Na4Sc3AsS8 (R-3m)
functional: r²SCAN shifted to the HSE06 gap
refractive index at 589 nm (across c): 2.93
refractive index at 589 nm (along c): 2.50

C12H20O4 (P2_1)
functional: r²SCAN+rVV10
electron mass (along b): 1.2 m_e
electron mass (at 3° from a): 2.0 m_e
electron mass (at 3° from the normal to the ab plane): 24 m_e

YIn (P4/mmm)
functional: r2SCAN
volume: 26.4 Å³ per atom
experiment: YIn (Pm-3m): volume 27.65 Å³/atom (diffraction)

Mg3In3Sn2 (Pmmm)
functional: r2SCAN
unscreened plasma energy of free electrons: 7.91 eV
least unscreened plasma energy over polarisations: 7.35 eV
lowest plasmon: 11.98 eV
plasmonic quality −ε1/ε2 at 633 nm: 1.1
sunlight absorbed by an opaque piece: 17 %
daylight through a 10 nm film: 14 %